compound, symmetry, system, lab value, theory, remark, result
cubic barium dichloride, Fm-3m, -, BaCl2 (Pnma): bulk modulus = 47.2 GPa, LDA, -, bulk modulus 40 GPa
Zn3In2S6, P3m1, +1.2% biaxial strain in the (0001) plane, unstrained Zn3In2S6 (P3m1): volume = 22.29 Å³/atom (diffraction), PBE+D3, -, volume 21.7 Å³ per atom
wurtzite gallium(III) antimonide, -, -, "GaSb (zincblende, F-43m): bulk modulus = 56.3 GPa", PET-OMAD-S (machine-learned potential), -, bulk modulus 48 GPa
InPb2VO6, Amm2, -, -, PET-MAD-S 1.6 (machine-learned potential), -, shear modulus (Hill average) 26.00 GPa; Young's modulus (Hill average) 70.00 GPa; Poisson's ratio (Hill average) 0.346; longitudinal speed of sound in a polycrystal 3.751 km/s; transverse speed of sound in a polycrystal 1.820 km/s; elastic Debye temperature 250.8 K
barium bismuth oxide, Pm-3m, started as Pm-3m, BaBiO3 (orthorhombic): density = 7.88 g/cm³, PBEsol, -, density 7.878 g/cm³; mean distance to the nearest neighbour 2.363 Å; lattice constant a 4.364 Å; shortest distance from Bi to another atom 2.182 Å
NbV, Cmmm, +1.5% shear strain between [100] and [001], -, PBE, -, mean distance to the nearest neighbour 2.652 Å; shortest distance from V to its first shell of neighbours 2.652 Å; longest distance from V to its first shell of neighbours 3.210 Å
ScGaAl6N8, C2/m, -, -, AM05, -, theoretical smallest direct gap 2.796 eV
ordered W0.8Mo0.2, R-3m, -, -, PBEsol, without LO-TO splitting, top optical phonon 238 cm⁻¹
Pb2SnTiO6, P21/c, -1.5% biaxial strain in the (001) plane, -, PBEsol, -, "hole mass (harmonic mean over directions) 0.664 m_e; energy relative to the unstrained cell 5.740 meV/atom; mean in-plane stress, positive in tension -4.928 GPa"
HfWTaC3, P3m1, -, -, PBEsol, -, volume 11.1 Å³ per atom
AgAlTi2O6, P4/mmm, -, -, MACE-MPA-0 (machine-learned potential), without LO-TO splitting, top optical phonon 847 cm⁻¹
GaAl3O6, Cm, -, -, PBE, -, hole mass (harmonic mean over directions) 3.453 m_e